Simulation summary

- Rb$_{2}$LiU$_{2}$S$_{6}$ (C2/m, #12): r2SCAN+rVV10 atomic volume 28.8 Å³/atom
- KAlTiO4 (P31c): DFT-r2SCAN atomic volume 16.4 Å³/atom
- LaIr$_{2}$SnSb (P4/nmm, #129): DFT-r2SCAN atomic volume 21.7 Å³/atom
- one-dimensional long-period superstructure PdCu$_{3}$ (P4/mmm, #123): DFT-r2SCAN atomic volume 12.4 Å³/atom [measured: PdCu3 (P4mm): volume 12.61 Å³/atom (diffraction)]
- Hf$_{3}$TiSb$_{2}$ (Immm, #71): DFT-r2SCAN atomic volume 21.0 Å³/atom
- LaAg2Zn2 (I4/mmm): DFT-r2SCAN atomic volume 21.2 Å³/atom
- Mo2TeSe3 (P3m1): r2SCAN+rVV10 atomic volume 21.8 Å³/atom
- Mg$_{4}$CuAg$_{2}$ (R$\bar{3}$m, #166): DFT-r2SCAN atomic volume 19.0 Å³/atom
- LiTi$_{3}$N$_{4}$ (Cmmm, #65): DFT-r2SCAN atomic volume 9.3 Å³/atom
- Ca$_{6}$Pd$_{5}$Sn (Immm, #71): DFT-r2SCAN atomic volume 22.6 Å³/atom
- CaCu5-type NdIr$_{5}$: DFT-r2SCAN atomic volume 17.6 Å³/atom [measured: volume 17.72 Å³/atom (diffraction)]
- LaNiGe$_{2}$ (Cmcm, #63): DFT-r2SCAN atomic volume 19.3 Å³/atom
- Sc$_{12}$RhIn$_{3}$ (P4/mmm, #123): DFT-r2SCAN atomic volume 22.4 Å³/atom
- TiPtAuAl (F$\bar{4}$3m, #216): DFT-r2SCAN atomic volume 15.8 Å³/atom
- Cs$_{4}$Ga$_{5}$Al (C2, #5): DFT-r2SCAN atomic volume 48.2 Å³/atom
- Sc6BiAs2P3 (C2/m): DFT-r2SCAN atomic volume 20.6 Å³/atom
- K3Sc3NpS8 (R-3m): r2SCAN+rVV10 atomic volume 24.7 Å³/atom
- Rh$_{2}$SbTe$_{3}$ (Pm, #6): DFT-r2SCAN atomic volume 23.7 Å³/atom
- Ce$_{4}$CO$_{3}$ (R$\bar{3}$m, #166): DFT-r2SCAN atomic volume 16.3 Å³/atom
- Li$_{4}$BiScO$_{6}$ (C2, #5): DFT-r2SCAN atomic volume 10.2 Å³/atom
- RhPt12Ga3 (P4/mmm): DFT-r2SCAN atomic volume 15.0 Å³/atom
- Rh$_{2}$SnBi (Pmc2$_{1}$, #26): DFT-r2SCAN atomic volume 19.6 Å³/atom
- Cs$_{2}$OsBrCl$_{5}$ (I4mm, #107): r2SCAN+rVV10 atomic volume 29.6 Å³/atom
- Ag$_{2}$Zn$_{7}$ (Cmcm, #63): DFT-r2SCAN atomic volume 14.7 Å³/atom